First-principles data

r²SCAN run on intermetallic In4PbBi3 [I4/mcm, no. 140] finished: volume = 29.8 Å³ per atom
GGA-PBEsol run on intermetallic YCuIn2 [I4/mmm, no. 139] finished: volume = 20.7 Å³ per atom
r²SCAN run on Be5Te3Se2 [C2, no. 5] finished: volume = 20.4 Å³ per atom
r²SCAN run on Ac4P3S [Cmmm, no. 65] finished: volume = 30.6 Å³ per atom
HSEsol run on Cs2Te5 [Cmcm] finished: volume = 41.0 Å³ per atom
r2SCAN+rVV10 run on CrSeCl [Pmmn, no. 59] finished: volume = 21.4 Å³ per atom
r²SCAN run on titanium tin oxide Ti2Sn3O10 [Cmm2, no. 35] finished: volume = 11.4 Å³ per atom
r²SCAN run on Sc2TaB6 [P6/mmm] finished: volume = 9.6 Å³ per atom
r²SCAN run on palladium silicide Pd3Si [Pnma, no. 62] finished: volume = 14.5 Å³ per atom
r2SCAN+rVV10 run on rubidium lanthanum silver telluride RbLa2Ag3Te8 [Cm, no. 8] finished: volume = 33.0 Å³ per atom
r²SCAN run on Ca3Ni6RuB2 [Cm] finished: volume = 13.6 Å³ per atom
GGA-PBEsol run on Co5SiB2 [I4/mcm, no. 140] finished: volume = 9.0 Å³ per atom
r2SCAN+rVV10 run on rubidium palladium fluoride Rb2PdF6 [Fm-3m, no. 225] finished: volume = 16.5 Å³ per atom [experiment: volume = 17.48 Å³/atom (diffraction)]
revTPSS run on B2 FeCo finished: volume = 11.0 Å³ per atom [experiment: volume = 11.66 Å³/atom (diffraction)]
r²SCAN run on lanthanum manganese iron silicide La2Mn3FeSi4 [P-4m2, no. 115] finished: volume = 17.9 Å³ per atom
r²SCAN run on intermetallic HfPtAl [P-62m, no. 189] finished: volume = 17.3 Å³ per atom
r2SCAN+rVV10 run on Sc2NH [P3m1, no. 156] finished: volume = 12.1 Å³ per atom
r2SCAN+rVV10 run on intermetallic In2Bi [P63/mmc, no. 194] finished: volume = 28.3 Å³ per atom
r2SCAN+rVV10 run on Sc3Te2Se2 [C2/m, no. 12] finished: volume = 25.0 Å³ per atom
r²SCAN run on sodium palladium fluoride NaPdF3 [P-1, no. 2] finished: volume = 14.0 Å³ per atom
r²SCAN run on silver magnesium aluminum telluride AgMg2AlTe4 [I-4, no. 82] finished: volume = 32.3 Å³ per atom
r²SCAN run on MgVF5 [C2/c] finished: volume = 12.2 Å³ per atom
GGA-PBEsol run on intermetallic Pr2Pt2In [P4/mbm, no. 127] finished: volume = 23.5 Å³ per atom
HSE06+D3 run on potassium trifluoromethanolate (KCOF3) [P21/c, no. 14] finished: volume = 13.8 Å³ per atom